DFT results

## intermetallic PdPtNi2 [P4mm, no. 99]
MACE-MPA-0 (machine-learned potential) results
volume per atom: 13.4 A^3/atom

## ScBa2TaO6 (scandium barium tantalum oxide) [Amm2, no. 38]
MACE-MPA-0 (machine-learned potential) results
volume per atom: 14.6 A^3/atom

## half-Heusler ScAuSn [F-43m]
SCAN results
volume per atom: 22.0 A^3/atom
lab value: volume = 22.04 Å³/atom (diffraction)

## GeZr2SiO8 [I-4, no. 82]
GGA-PBEsol results
volume per atom: 10.1 A^3/atom

## cubic perovskite NbSrO3, at 5 GPa
PET-OMat-S (machine-learned potential) results
volume per atom: 13.3 A^3/atom
lab value: NbSrO3 (Pnma) at ambient pressure: volume = 13.07 Å³/atom (diffraction)

## Cu3Ag3Sn2 [Pmm2], +1% biaxial strain in the (001) plane
GGA-PBEsol results
volume per atom: 16.3 A^3/atom

## InGa3Al2P6 (indium gallium aluminum phosphide) [Pm, no. 6], +1% uniaxial strain along [010]
GGA-PBE results
volume per atom: 21.8 A^3/atom

## ordered W0.5Mo0.5O3 [P4mm, no. 99]
GGA-PBEsol results
volume per atom: 13.9 A^3/atom